Crystal & Space group & Case & Theory & Cell volume per atom [Å3/atom] & lab value \\
\hline
orthorhombic NbCo₆Al₅ & Cmmm & - & r²SCAN & 12 & - \\
orthorhombic LiNiCoS₄ & Imma & without spin polarization & r²SCAN & 16 & - \\
tetragonal BaSnSb₂ & I4/mcm & - & r2SCAN+rVV10 & 33 & - \\
cubic erbium stannate & Fd-3m & - & r²SCAN & 13 & - \\
orthorhombic V₂B₃ & Cmcm & without spin polarization & r²SCAN & 8 & V2B3 (Cmcm): volume = 8.41 Å³/atom (diffraction) \\
tetragonal NiRh₃Al₄ & P4/mmm & - & r²SCAN & 13 & - \\
cubic NbV & Pm-3m & - & r²SCAN & 16 & - \\
BeSnAsP & Cc & - & r2SCAN+rVV10 & 21 & - \\
α-quartz-type aluminium phosphate & - & - & r2SCAN+rVV10 & 13 & volume = 12.86 Å³/atom (diffraction) \\
hexagonal NdCuIn & P-62m & - & r²SCAN & 22 & - \\
rhombohedral bismuth & - & - & r2SCAN+D4 & 36 & volume = 35.39 Å³/atom (diffraction) \\
monoclinic PbFe₂(AsO₄)₂(OH)₂ & Cc & - & r2SCAN+U & 12 & PbFe2(AsO4)2(OH)2 (C2/m): volume = 11.50 Å³/atom (diffraction) \\
hexagonal Ag₃Au₃In & P6₃/m & - & r²SCAN & 18 & - \\
rhombohedral CoAl₃O₆ & R3 & - & r2SCAN+U & 9 & - \\
orthorhombic YNiAg & Pmma & - & r²SCAN & 20 & - \\
rhombohedral SrSc₂O & R-3m & - & r²SCAN & 21 & - \\
cubic PbSi₇ & P-43m & - & r2SCAN+rVV10 & 22 & - \\
orthorhombic PbIn₂O₅ & Cmcm & - & HSE06 & 15 & - \\
monoclinic AgV(SO₄)₂ & C2/m & - & r2SCAN+U & 13 & - \\
orthorhombic Zr₂Ta₃Si₄ & Pnma & - & r²SCAN & 17 & - \\
cubic La₈Cu₇MnO₂₄ & Pm-3m & - & r2SCAN+U & 11 & - \\
C11b HfPd₂ & - & - & r²SCAN & 17 & - \\
monoclinic Ca₄PdCu₃ & Pm & - & r²SCAN & 24 & - \\
G-phase Ti₆Ni₁₆Si₇ & - & - & PBEsol & 12 & - \\